Computed values

According to PBEsol, TiRe (space group Pm-3m) has a ν_VRH of 0.342, a longitudinal wave speed cL in a polycrystal of 5.263 km s⁻¹, a shear sound speed (polycrystalline) of 2.578 km s⁻¹ and a Debye temperature ΘD from the average sound velocity of 352.4 K.

According to HSE06, tetragonal AlInP2 (space group P-4m2) (remark: doubtful: it includes the strain energy of another functional's geometry) has a formation energy referenced to the F-43m phases of InP and AlP of 14.86 meV atom⁻¹.

According to PBEsol, rock-salt PbSe (space group Fm-3m) (+1.2% uniaxial strain along [001]) (remark: doubtful: the gap is so narrow that the bands may be inverted) has an electron band mass of 0.10 mₑ. Measurements on unstrained PbSe (NaCl type, Fm-3m) find an electron mass of 0.3 m_e (300 K, density-of-states).

According to PBEsol, L21 TiNi2Sn has a mean atomic volume of 13.8 Å³ per atom. Measurements on TiNi2Sn (Fm-3m) find a volume of 14.11 Å³/atom (diffraction).

According to r2SCAN, tetragonal NbRuPtTi (space group P4mm) (remark: doubtful) has a density of states within about 0.2 eV of the Fermi energy of 0.415 states/eV per atom.

At the MACE-MPA-0 (machine-learned potential) level, hexagonal Ti2Ga (space group P63/mmc) (-4.5% (0001) biaxial strain, out-of-plane dimension fixed) shows an elastic strain energy of 84.74 meV atom⁻¹ and a mean in-plane stress (negative in compression) of -20.76 GPa.

At the PET-OMat-S (machine-learned potential) level, Ti2NbCN2 (space group P3m1) shows a ΔHf of -1.30 eV per atom.

According to PBEsol, CdO (space group Fm-3m) (+1.6% uniaxial strain along [111]) has a density of states within about 0.2 eV of the Fermi energy of 0.044 states/eV per atom, an elastic strain energy of 1.334 meV atom⁻¹ and a σ (uniaxial, tension positive) of 2.096 GPa.